First-principles data

1. Co-Cu-Al compound CoCuAl₂ [P4/mmm]: SevenNet-l3i5 (machine-learned potential) (remark: doubtful: it relaxed to a cell whose proportions differ from the given one's by over 8%) C44 71.59 GPa
2. B2 CoAl [Pm-3m]: PBE C44 143.7 GPa, Hill-averaged Poisson ratio 0.247, polycrystalline longitudinal elastic wave velocity v_l 7.310 km s⁻¹, v_t (polycrystal) 4.237 km s⁻¹, Debye temperature from elastic constants 619.0 K; vs measured: Debye temperature 630 K (calorimetric, adiabatic low-temperature calorimetry)
3. LiBiO3 [R-3c]: SevenNet-0 (machine-learned potential) C44 59.03 GPa, Hill-averaged Poisson ratio 0.278, polycrystalline longitudinal elastic wave velocity v_l 4.915 km s⁻¹, v_t (polycrystal) 2.727 km s⁻¹, Debye temperature from elastic constants 387.8 K
4. Hg3SeTe2 [I-4m2]: PBEsol (remark: doubtful) C44 19.51 GPa, Hill-averaged Poisson ratio 0.366, polycrystalline longitudinal elastic wave velocity v_l 2.801 km s⁻¹, v_t (polycrystal) 1.289 km s⁻¹, Debye temperature from elastic constants 135.4 K
5. La-Al compound La₃Al [Pm3̄m], keeping the La₃In lattice: r2SCAN C44 20.75 GPa, Hill-averaged Poisson ratio 0.262, polycrystalline longitudinal elastic wave velocity v_l 3.159 km s⁻¹, v_t (polycrystal) 1.794 km s⁻¹, Debye temperature from elastic constants 185.7 K; vs measured: unstrained La3Al (Pm-3m): Debye temperature 160 K (single crystal, calorimetric, T^3 term of the low-temperature heat capacity in 5 T)
6. ordered Nb₀.₅Ta₁.₅CrC₃ [P3]: SevenNet-0 (machine-learned potential) C44 55.87 GPa, Hill-averaged Poisson ratio 0.390, polycrystalline longitudinal elastic wave velocity v_l 5.402 km s⁻¹, v_t (polycrystal) 2.297 km s⁻¹, Debye temperature from elastic constants 344.0 K
7. SbBPAs [R3m]: PET-MAD-S 1.6 (machine-learned potential) C44 7.13 GPa, Hill-averaged Poisson ratio 0.306
8. Sn-Bi compound Sn₅Bi [R3̄m]: PET-OMat-S (machine-learned potential) C44 19.74 GPa